tetragonal InN<sub>3</sub>ScY in I4mm, No. 107, (110)-oriented surface, 7.0 Å thick film; LDA; CBM depth below vacuum: 3.23 eV
orthorhombic NbO<sub>8</sub>V<sub>3</sub> in Pmm2, No. 25; vdW-DF-cx; DOS within ~0.4 eV of E<sub>F</sub>: 0.332 states/eV per atom; spin polarization near E<sub>F</sub>: 68.38 %; highest spin magnetic moment among all atomic sites: 1.328 μ_B
tetragonal Al<sub>3</sub>CoTi<sub>2</sub> in P4mm, No. 99; RPBE (remark: doubtful: it includes the strain energy of another functional's geometry); E<sub>form</sub>: -0.30 eV/atom
La2Sb in I4/mmm; PBE (remark: doubtful: it includes the strain energy of another functional's geometry); E<sub>form</sub>: -0.87 eV/atom; vs experiment: formation enthalpy -293.8 kJ/mol (300 K, direct-reaction isoperibol calorimetry)
Heusler AlRu<sub>2</sub>Ti, (110)-oriented surface, 4.3 Å thick film; PET-MAD-S 1.6 (machine-learned potential); surface energy: 2.72 J/m^2
rhombohedral AlAsGa<sub>3</sub>P<sub>3</sub> in R3m, No. 160; PBEsol; highest zone-center phonon frequency of the computed cell: 423.1 cm⁻¹; energy relative to the composition-weighted average of AlGa<sub>3</sub>P<sub>4</sub> and AlGa<sub>3</sub>As<sub>4</sub> in their P-43m forms: 6.059 meV/atom
triclinic AsLi<sub>2</sub>PSe<sub>4</sub> in P1, No. 1; PBE; longitudinal sound velocity v<sub>l</sub> (polycrystalline): 3.061 km/s; transverse elastic wave velocity in the polycrystal: 1.851 km/s; Θ<sub>D</sub> (elastic): 216.1 K
InAl2P2As in P3m1, (11-20) surface, 8.0 Å film; PBEsol; IP: 5.40 eV
orthorhombic AlLa<sub>3</sub>O<sub>6</sub> in Cmc2<sub>1</sub>, No. 36; r2SCAN; effective mass of electrons: 1.27 mₑ
B2 AgCd, (110)-oriented surface, 9.4 Å thick film; PBEsol; average distance from each atom to its closest neighbor: 2.880 Å; slab thickness between the outermost nuclei: 7.476 Å; minimum atomic pair distance r<sub>min</sub>: 2.872 Å
rutile CrO2 in P42/mnm, (100) surface, 8.8 Å film; LDA (remark: doubtful: it includes the strain energy of another functional's geometry); surface energy: 1.50 J/m^2
orthorhombic Mg<sub>3</sub>Sc in Imm2, No. 44; MACE-MPA-0 (machine-learned potential); volume: 23.4 A^3/atom
cubic HfPtSi in F-43m, No. 216, (110)-oriented surface, 10.8 Å thick film; PW91 (remark: doubtful: the gap is so narrow that the bands may be crossed or inverted); calculated minimum direct band gap: 0.285 eV
IrLiCs2C6N6 in Fm-3m, no. 225, neutral vacancy on the cesium sublattice, 32-atom cell, from the pure elements; MACE-MPA-0 (machine-learned potential); E<sub>form</sub>: 3.55 eV
trigonal C<sub>3</sub>Nb<sub>2</sub>Ta<sub>3</sub>V in P3m1, No. 156; r2SCAN; DOS within ~0.4 eV of E<sub>F</sub>: 0.348 states/eV per atom
trigonal AsBrCr in P3m1, No. 156; LDA; net magnetic moment μ: 0.69 μB per atom